[DFT-r2SCAN] HfPdZn4 (P6/mmm), Li substituting for Zn, 1 in 24: substitution energy = 0.23 eV
[DFT-HSE06] HfTiGe2O8 (Pm, No. 6): lattice constant a = 4.542 Å, lattice constant b = 2.986 Å, lattice constant c = 9.141 Å, β of the conventional cell = 90.09 °
[SCAN+rVV10] ordered GaAs0.5Sb0.5 (I-42d, No. 122), Ge(As), 1 in every 8 substituted (remark: doubtful: it includes the strain energy of another functional's geometry): substitution energy = 0.95 eV
[DFT-r2SCAN] MgAg3Ga3 (R-3, No. 148): density of states within about 0.4 eV of the Fermi level = 0.228 states/eV per atom
[r²SCAN+rVV10] RbCdIrCl6 (P312, No. 149), (11-20)-oriented surface, slab thickness = 6.5 Å: computed band gap = 1.18 eV
[HSE03] CaAuCuGe2 (I-4m2, No. 119), (100)-oriented surface, slab thickness = 4.2 Å: computed band gap = 0.00 eV
[DFT-r2SCAN] MAX-phase Ti2GaC, (10-10)-oriented surface, slab thickness = 5.3 Å: work function = 4.43 eV
[DFT-HSE06] Zr3TaN2 (Cmcm, No. 63), (100)-oriented surface, slab thickness = 11.4 Å: work function = 3.32 eV
[rev-vdW-DF2] Cs2TcBr4I2 (I4/mmm, No. 139), (100)-oriented surface, slab thickness = 15.5 Å: work function = 5.47 eV
[MACE-MPA-0 (machine-learned potential)] GeSb2Se2Te2 (R-3m, No. 166) (remark: without LO-TO splitting): highest zone-center phonon frequency = 163 cm-1
[PET-MAD-S 1.6 (machine-learned potential)] BaHAt (P4/nmm, No. 129): lowest optical phonon at the zone centre (negative if imaginary) = 45.89 cm⁻¹
[HISS] ScPt2Zn3 (P6/mmm, No. 191): density of states within about 0.4 eV of the Fermi level = 0.389 states/eV per atom
[DFT (LDA)] SrNb5O8 (P4/m, No. 83), B(i)^{×}, 28-atom host supercell, chemical potentials taken from the elemental phases (remark: doubtful: it includes the strain energy of another functional's geometry): formation energy = -0.16 eV
[DFT-r2SCAN] yttrium bromide, V(Y)^{×} in a sheet, calculated in a cell of 32 atoms: height between the outermost atoms = 3.340 Å, mean outward shift of the defect site's first shell of neighbours = -0.311 Å, largest shift of a host atom = 0.413 Å
[OFR2] TiPtPd (Pnma), Zr substituting for Ti, 1 in 8 (remark: doubtful: it includes the strain energy of another functional's geometry): substitution energy = -0.18 eV
[DFT-HSE06] MgSc2Au (P4/mmm, No. 123), Ag(Mg), 1 in every 8 substituted: substitution energy = -0.35 eV
[mBEEF] Cd3S2Te (Fdd2, No. 43), I(S) (site 3 of 3), 1 in every 8 substituted (remark: doubtful: it includes the strain energy of another functional's geometry): substitution energy = 1.39 eV
[DFT-PBEsol] Cd3Zn3Te3SSe2 (Cm, No. 8): mean electron effective mass = 0.06 m_e
[TASK] ordered CdSe0.5Te0.5 (I-42d, No. 122), (110)-oriented surface, slab thickness = 6.7 Å: electron affinity = 3.07 eV
[DFT-HSE06] ordered HfS0.5Se1.5 (P3m1, No. 156): computed widest gap near the Fermi level = 1.143 eV, computed gap between filled and empty levels = 1.143 eV; vs experiment: HfS0.5Se1.5 (alloy, P-3m1): band gap = 1.35 eV (300 K, optical absorption edge)
[rMGGAC] ordered AlP0.875As0.125 (Amm2, No. 38), V(Al)^{×} (site 5 of 6), calculated in a cell of 32 atoms: computed gap between filled and empty levels = 0.000 eV
[DFT-r2SCAN] MgTi4N5 (Immm, No. 71), (001)-oriented surface, slab thickness = 14.9 Å: surface energy = 3.15 J/m2
[PBEsol+U] dicalcium manganate (Pbam, No. 55), (010)-oriented surface, slab thickness = 4.6 Å (remark: doubtful: it includes the strain energy of another functional's geometry): surface energy = 1.81 J/m2
[mBEEF] ilmenite-type zinc metagermanate (R-3, No. 148), Nb(Ge), 1 in every 8 substituted: net spin moment of the cell = 0.926 μB, largest spin moment on one atom = 0.696 μB